{"compound": "trigonal Co6USc3Ge2", "space_group": "P3m1", "method": "r²SCAN", "volume per atom [Å^3/atom]": 13.9}
{"compound": "rhombohedral Cu6Ge", "space_group": "R-3m", "method": "PET-MAD-S 1.6 (machine-learned potential)", "volume per atom [Å^3/atom]": 12.0}
{"compound": "zinc-blende CoN", "system": "under biaxial strain of -1% in the (110) plane", "method": "r²SCAN", "volume per atom [Å^3/atom]": 9.3}
{"compound": "ilmenite-type TiNiO3", "system": "uniaxial strain ε = -2% along [0001]", "experiment": "unstrained TiNiO3 (R-3): volume 10.08 Å³/atom (diffraction)", "method": "MACE-MPA-0 (machine-learned potential)", "volume per atom [Å^3/atom]": 10.3}
{"compound": "SO2", "space_group": "Aea2", "system": "at 0.5 GPa", "experiment": "SO2 (Aea2) at ambient pressure: volume 18.45 Å³/atom (143 K, diffraction)", "method": "HSE06+D3", "volume per atom [Å^3/atom]": 17.9}
{"compound": "D03 Mn3Ga", "space_group": "Fm-3m", "method": "r²SCAN", "remark": "not the ground state", "volume per atom [Å^3/atom]": 13.1}
{"compound": "tetragonal ordered Ta0.5Nb0.5S4", "space_group": "P422", "method": "AM05", "volume per atom [Å^3/atom]": 18.3}
{"compound": "monoclinic Mo2La2C3", "space_group": "C2/m", "method": "PET-MAD-S 1.6 (machine-learned potential)", "volume per atom [Å^3/atom]": 16.6}